First-principles data

With r²SCAN+rVV10, we obtain for C23H15NO [P-1] an average QTAIM atomic volume of C of 9.8 Å^3, an average QTAIM atomic volume of H of 6.5 Å^3, an average QTAIM atomic volume of O of 18.9 Å^3 and an average QTAIM atomic volume of N of 16.1 Å^3.

With r²SCAN+rVV10, we obtain for CdSnSbAs [Cc] a bulk elastic modulus of 51 GPa.

Calculations on Na₂PdPb [C2/m] with r2SCAN meta-GGA yield a mean Bader charge on sodium atoms of 0.77 e, a mean Bader charge on palladium atoms of -0.77 e and a mean Bader charge on lead atoms of -0.76 e.

Calculations on AgTeSe3 [C2/m] with HSE06 hybrid DFT yield a calculated energy gap including spin-orbit interaction of 0.00 eV.

Calculations on C₁₃H₁₂N₄O₂ [P1̄] with r²SCAN+rVV10 yield a number of 2p electrons per carbon atom in filled states of 2.6, a mean energy of the filled carbon 2p states measured from the valence band edge of -5.79 eV, a number of 1s electrons per hydrogen atom in filled states of 0.6, a mean energy of the filled hydrogen 1s states measured from the valence band edge of -6.59 eV, a number of 2p electrons per oxygen atom in filled states of 4.5 and a mean energy of the filled oxygen 2p states measured from the valence band edge of -4.44 eV.

With r²SCAN+U, we obtain for Li₂MnCl₆ [P2₁/c] an average QTAIM atomic volume of Li of 4.0 Å^3, an average QTAIM atomic volume of Mn of 8.4 Å^3 and an average QTAIM atomic volume of Cl of 29.8 Å^3.

Calculations on YFeIrO₆ [P3̄1c] with r²SCAN+U yield a local magnetic moment on Fe of 3.99 Bohr magnetons, a local magnetic moment on Ir of -1.00 Bohr magnetons and a local magnetic moment on O of -0.13 Bohr magnetons.

Calculations on AgZnPO4 [I-4] with r2SCAN meta-GGA yield a volume per atom of 14.2 Å^3/atom. In the lab, AgZnPO4 (P21/c) shows a volume of 14.08 Å³/atom (296 K, diffraction).

With r2SCAN meta-GGA, we obtain for Y₃FeCo₆Ni₂ [R3̄m] an Y 4d projected DOS at the Fermi level (states/eV per Y atom) of 0.42, a Fe 3d projected DOS at the Fermi level (states/eV per Fe atom) of 0.63, a Co 3d projected DOS at the Fermi level (states/eV per Co atom) of 0.85 and a Ni 3d projected DOS at the Fermi level (states/eV per Ni atom) of 0.61.

Calculations on CdSnSbP [Cc] with r²SCAN+rVV10 yield an elastic stiffness C11 of 91.3 GPa, an elastic stiffness C12 of 28.3 GPa, an elastic stiffness C13 of 44.2 GPa, an elastic stiffness C22 of 91.6 GPa, an elastic stiffness C23 of 44.6 GPa and an elastic stiffness C33 of 74.4 GPa.

Calculations on EuCo₂As₂ [I4/mmm] with r2SCAN meta-GGA yield an optical reflectivity R at 450 nm of 37 %, an optical reflectivity R at 550 nm of 48 %, an optical reflectivity R at 633 nm of 52 % and an optical reflectivity R at 650 nm of 52 %.

Calculations on ScRhZn₁₁ [C2/m] with r2SCAN meta-GGA yield a mean Bader charge on scandium atoms of 1.57 e, a mean Bader charge on rhodium atoms of -0.97 e and a mean Bader charge on zinc atoms of -0.05 e.